Simulation summary

PBEsol predicts that TbGaAs (P6̄m2, no. 187) has an average v_F of 0.925 10⁵ m/s, a spin polarization near E_F of -85.17 % and a largest on-site spin moment of 5.645 μB. PBE+D3(BJ) predicts that Ag has an average v_F of 14.19 10⁵ m/s, a ħω_p (directional average) of 9.203 eV and a direction-averaged ρλ of 8.384 10⁻¹⁶ Ω m². Experimentally, it has a plasma energy of 9.2 eV (Drude plasma energy). LDA gives L12 Ag₃In (remark: doubtful) an average v_F of 12.14 10⁵ m/s. PBEsol gives hcp Ni (P6₃/mmc, no. 194) (remark: doubtful) an average v_F of 2.210 10⁵ m/s. PBE predicts that B2 CaPd (remark: doubtful) has an average v_F of 6.521 10⁵ m/s. PBEsol gives fcc Cd (remark: doubtful) an average v_F of 14.51 10⁵ m/s. r2SCAN gives VN (P6₃/mmc, no. 194) (remark: doubtful) an average v_F of 2.549 10⁵ m/s. PBEsol gives ordered Ta₀.₅Nb₀.₅N (P4/mmm, no. 123) an average v_F of 8.515 10⁵ m/s. PBE+D3(BJ) predicts that rock-salt BiSe (remark: doubtful) has an average v_F of 9.882 10⁵ m/s. LAK gives Au (Fm-3m) an average v_F of 14.31 10⁵ m/s, a polycrystalline shear modulus in the Voigt-Reuss-Hill approximation of 12.14 GPa, a modulus of elasticity (Hill average) of 35.00 GPa, an elastic modulus C11 of 110.3 GPa, an elastic modulus C12 of 95.23 GPa and an elastic modulus C44 of 16.66 GPa. Measurements on it find a shear modulus of 27 GPa (fcc), a Young's modulus of 79 GPa (fcc, 293 K, annealed), a C11 of 187 GPa (fcc, single crystal), a C12 of 157 GPa (fcc, single crystal, 298 K) and a C44 of 42.4 GPa (single crystal, 300 K). PBEsol gives AgIn (R3̄m, no. 166) (remark: doubtful) an average v_F of 12.18 10⁵ m/s. PBEsol gives L12 Cu3Au (Pm-3m) (remark: doubtful) an average v_F of 8.466 10⁵ m/s. LDA gives L12 ScAl₃ (Pm3̄m, no. 221) (remark: doubtful) an average v_F of 7.626 10⁵ m/s. r2SCAN gives hcp Ir (P6₃/mmc, no. 194) (pressurized to 15 GPa) (remark: doubtful) an average v_F of 5.697 10⁵ m/s. PBEsol gives InGaNSb (R3m) (+0.8% biaxial strain in the (0001) plane) (remark: doubtful) an average v_F of 4.073 10⁵ m/s. PW91 gives ZrN (P6₃/mmc, no. 194) (remark: doubtful) an average v_F of 4.555 10⁵ m/s. LAK predicts that CoNiCuAl (P4mm) (on the lattice of IrNiCuAl) (remark: doubtful) has an average v_F of 3.200 10⁵ m/s. PBEsol gives MnS (P6₃/mmc, no. 194) (pressurized to 5 GPa) an average v_F of 2.627 10⁵ m/s and a largest on-site spin moment of 3.317 μB. Measurements on MnS (α, Fm-3m) at ambient pressure find an ordered moment of 5 μB (for Mn, low temperature, neutron diffraction). PBE gives Sn₃Al (P4/mmm, no. 123) (lattice fixed to that of In₃Al) (remark: doubtful) an average v_F of 10.17 10⁵ m/s. PBE gives α-Zr (P6₃/mmc, no. 194) (remark: doubtful) an average v_F of 3.047 10⁵ m/s. LDA predicts that L12 PdCu3 (Pm-3m) (started as P4/mmm (form 2)) (remark: doubtful) has an average v_F of 6.610 10⁵ m/s. PW91 predicts that Pd3Ir (Pm-3m) (remark: doubtful) has an average v_F of 3.125 10⁵ m/s. PBEsol predicts that Bi₂CuSn (Pm, no. 6) (lattice fixed to that of In₂CuSn) (remark: doubtful) has an average v_F of 9.016 10⁵ m/s. optB86b-vdW gives ordered Ta₀.₅Nb₀.₅P (R3̄m, no. 166) (remark: doubtful) an average v_F of 5.761 10⁵ m/s.